Computed values

Task: estimate the SevenNet-0 (machine-learned potential) result for IrNi2Si6 [P-3m1, No. 164].
Answer: shear modulus (Hill average) 8.75 GPa, Young's modulus (Hill average) 25.78 GPa, elastic constant C11 166.8 GPa, elastic constant C12 159.5 GPa, elastic constant C13 147.2 GPa and elastic constant C33 224.4 GPa

Q: What does PBE give for Li2CuW2O8 [P-1, No. 2] (-3% uniaxial strain along [100])?
A: The lattice constant a is 4.939 Å, the lattice constant b is 5.508 Å, the lattice constant c is 6.007 Å, the density is 6.645 g/cm³, the mean distance to the nearest neighbour is 1.888 Å and the shortest distance from Li to its first shell of neighbours is 2.007 Å.
As measured, Li2CuW2O8 (P-1) has a = 4.962, b = 5.492, c = 5.884 Å (powder XRD, on the paper's own axes).

Q: What does PBEsol give for SnGe3 [P-3m1, No. 164] (-0.8% biaxial strain in the (0001) plane)?
A: The energy relative to the unstrained cell is 1.400 meV/atom and the mean in-plane stress, positive in tension is -1.087 GPa.

Task: estimate the PBEsol result for HfNbSi2C4 [P3m1, No. 156] (+1.5% uniaxial strain along [0001]).
Answer: mean transverse strain -0.389 %

Task: estimate the PET-MAD-S 1.6 (machine-learned potential) result for cubic BaCl2 [Fm-3m].
Answer: bulk modulus 31 GPa
In experiments on BaCl2 (Pnma), the bulk modulus is 47.2 GPa.

Q: What does PBEsol give for LaBiAl2O6 [I-42m] (-1% uniaxial strain along [001])?
A: The volume is 10.7 Å³/atom.

Task: estimate the PBEsol result for Ir2Ni2SiGe3 [Pm, No. 6].
Answer: mean distance from the Ir site to its 10 nearest neighbours 2.632 Å

Q: What does r2SCAN give for tetragonal lead titanium oxide [P4mm, No. 99] (remark: doubtful: it relaxed to a cell whose proportions differ from the given one's by over 8%)?
A: The calculated band gap is 2.12 eV.

Q: What does PET-OMat-S (machine-learned potential) give for KBiHf2O6 [Amm2, No. 38] (-1.5% biaxial strain in the (100) plane)?
A: The energy relative to the unstrained cell is 5.371 meV/atom and the mean in-plane stress, positive in tension is -4.145 GPa.

Task: estimate the AM05 result for NaCrN2 [I-42d, No. 122].
Answer: magnetic moment 0.19 μB/atom

Q: What does LDA give for tetragonal iron monotelluride [P4/nmm, No. 129]?
A: The density of states within about 0.2 eV of the Fermi level is 0.800 states/eV per atom, the mean Fermi velocity is 2.935 10⁵ m/s, the spin polarisation near the Fermi level is -7.74 %, the largest spin moment on one atom is 1.978 μB and the energy relative to the P63/mmc structure is -16.11 meV/atom.
Experiment gives it an ordered moment of 2.3 μB (for Fe, approximate).

Q: What does PBEsol give for AlInO3 [R-3, No. 148]?
A: The volume is 10.6 Å³/atom.

Q: What does HSE06 give for vacancy-ordered double perovskite Rb2SnCl6 [Fm-3m] (-3% uniaxial strain along [110])?
A: The calculated smallest direct gap is 3.734 eV.
Experimentally, unstrained Rb2SnCl6 (Fm-3m) has an optical gap of 4.42 eV (powder, diffuse reflectance).

Task: estimate the HSE06@PBE result for In2GeSiO7 [Cm, No. 8].
Answer: calculated smallest direct gap 4.296 eV

Q: What does PBEsol give for TaNbP2 [Pmm2, No. 25] (+1.8% shear strain between [001] and [010])?
A: The density of states within about 0.2 eV of the Fermi level is 0.181 states/eV per atom, the energy relative to the unstrained cell is 3.271 meV/atom and the shear stress is 3.742 GPa.

Q: What does PBEsol give for PdAu [R-3m, No. 166] (+1.2% biaxial strain in the (10-10) plane)?
A: The volume is 15.9 Å³/atom.